DFT results

simple cubic arsenic by r2SCAN+rVV10 → N(E) within ~0.2 eV of EF 0.397 states/eV per atom, average vF 16.82 10⁵ m/s
Sc5Pt4In in P4/mmm by DFT-r2SCAN (remark: doubtful) → N(E) within ~0.2 eV of EF 0.515 states/eV per atom
LaFe2Ga in P6_3/mmc by DFT-PBEsol (remark: doubtful: two programs disagree under PBEsol) → N(E) within ~0.2 eV of EF 0.993 states/eV per atom, degree of spin polarisation around EF -0.56 %, maximum site-projected spin moment 1.197 μ_B
CdZn2STe2 in C222, ε_biax = +2% in the (001) plane, all other strains zero by DFT-PBEsol → N(E) within ~0.2 eV of EF 0.025 states/eV per atom, energy relative to the unstrained structure 7.132 meV per atom, average in-plane normal stress (+ tensile, − compressive) 2.278 GPa
TiCr2 in Fd-3m, at 16 GPa by r2SCAN+rVV10 → N(E) within ~0.2 eV of EF 0.477 states/eV per atom
Ti3Fe2Pd in P4/mmm by DFT-r2SCAN → N(E) within ~0.2 eV of EF 0.560 states/eV per atom, isotropic shear modulus μ (Hill approximation) 80.08 GPa, Young's modulus (Voigt–Reuss–Hill average) 210.5 GPa, elastic stiffness coefficient c11 360.0 GPa, elastic stiffness coefficient c12 75.46 GPa, elastic stiffness coefficient c13 133.2 GPa
CaCuAs in P6_3/mmc by DFT (LDA) → N(E) within ~0.2 eV of EF 0.110 states/eV per atom
NaCl-type neptunium monoselenide by DFT-HSE06 → N(E) within ~0.2 eV of EF 1.137 states/eV per atom, degree of spin polarisation around EF 68.23 %, maximum site-projected spin moment 3.706 μ_B [experimental value: ordered moment = 1.3 μB (for Np)]